Formula & Space group & Case & Method & Result & experiment \\
\hline
K2AgSbO4 & I-4 & +1% biaxial strain in the (001) plane & r2SCAN+SOC & average volume per atom 18.3 Å³ per atom & - \\
BaZn2AlSi & No. 42 & - & r²SCAN & lattice parameter along the a axis 6.310 Å; lattice parameter b 6.312 Å; c lattice constant 10.77 Å; density ρ 5.002 g/cc; average nearest-neighbor distance 2.767 Å; mean interatomic distance between silicon and its 5 nearest neighbouring atoms 2.613 Å & - \\
Sc3Zn4Si2 & P-62m & - & PET-MAD-S 1.6 (machine-learned potential) & bulk modulus B_0 94 GPa & - \\
Sr2Co3Ge & No. 166 & - & PBEsol & transverse elastic wave velocity in the polycrystal 1.925 km s⁻¹; θ_D^el 251.4 K & - \\
SrZnOTe & P63mc & -1.5% biaxial strain in the (10-10) plane & r²SCAN & lowest optical-branch frequency at the BZ center (negative for an imaginary mode) 45.31 cm-1; one-third of the trace of the high-frequency dielectric tensor 5.491; polarization-averaged long-wavelength refractive index 2.343 & - \\
Nb2Ta4Mo3 & No. 164 & - & PBEsol & density of states N(E) averaged over approximately E_F ± 0.2 eV 0.872 states/eV per atom & - \\
Al2NP & No. 26 & -3% axial strain in the [010] direction & r²SCAN & average volume per atom 14.5 Å³ per atom & - \\
CrB-type ScGa & - & - & LDA & average volume per atom 18.7 Å³ per atom & volume 19.98 Å³/atom (diffraction) \\